DFT results

orthorhombic hafnium germanate in Cmmm (strained +5.4% in shear between [001] and [100]) was studied in GW (G0W0 from PBE), where its calculated smallest direct gap equals 3.231 eV.
monoclinic Nb7 Zr1 in P2/m (-0.75% biaxial strain parallel to (100)) was studied in GGA-PBEsol, where its lattice constant a equals 2.922 Å, its lattice constant b equals 9.168 Å, its lattice constant c equals 5.411 Å, its density equals 8.623 g/cm³, its mean distance to the nearest neighbour equals 2.781 Å and its shortest distance from Nb to its first shell of neighbours equals 2.752 Å.
Within PET-OMat-S (machine-learned potential), rhombohedral Ge4 Ni1 Pt3 Ti4 in R3m (-1.5% biaxial strain parallel to (0001)) is found to have a volume of 16.9 Å³ per atom.
cubic strontium fluoride in Fm$\bar{3}$m (+1% biaxial strain parallel to (110)) was studied in GGA-PBEsol, where its lowest optical phonon at the zone centre (negative if imaginary) equals 199.5 cm⁻¹ and its mean electronic relative permittivity equals 2.279. Measurements on unstrained SrF2 (fluorite, Fm-3m) find an electronic permittivity of 2.07 (80 K).
Within GGA-PBEsol, hexagonal C1 Li6 S1 in P$\bar{6}$m2 is found to have a density of states within about 0.2 eV of the Fermi level of 0.110 states/eV per atom.
beta-tridymite silica in P6$_3$/mmc (-1.6% biaxial strain parallel to (10$\bar{1}$0)) was studied in PET-MAD-S 1.6 (machine-learned potential), where its volume equals 16.6 Å³ per atom. Experiment gives unstrained SiO2 (P63/mmc) a volume of 15.23 Å³/atom (diffraction).
Within GGA-PBEsol, zinc blende gallium nitride in F$\bar{4}$3m (external pressure of 4 GPa) (remark: without LO-TO splitting) is found to have a highest zone-center phonon frequency of 550 cm⁻¹. In the lab, GaN (F-43m) at ambient pressure shows a highest zone-centre phonon of 552 cm⁻¹.
trigonal tin nitride in P31c was studied in AM05 (remark: doubtful), where its hole mass (harmonic mean over directions) equals 1.484 m_e.
Within DFT-LDA, C49 titanium disilicide in Cmcm (-1% strain applied along the [010] axis) is found to have a density of states within about 0.2 eV of the Fermi level of 0.268 states/eV per atom.
trigonal Ba1 Ca2 F6 in P$\bar{3}$m1 was studied in PET-MAD-S 1.6+D3(BJ) (machine-learned potential), where its formation energy equals -4.24 eV per atom.
tetragonal N3 V2 Zr1 in I4/mmm was studied in PET-OMAD-S (machine-learned potential), where its lowest optical phonon at the zone centre (negative if imaginary) equals 76.85 cm⁻¹.
Within GGA-PBE, altaite (lead telluride) (-2% strain applied along the [001] axis) is found to have an energy relative to the unstrained cell of 5.028 meV/atom and a uniaxial stress, positive in tension of -2.365 GPa.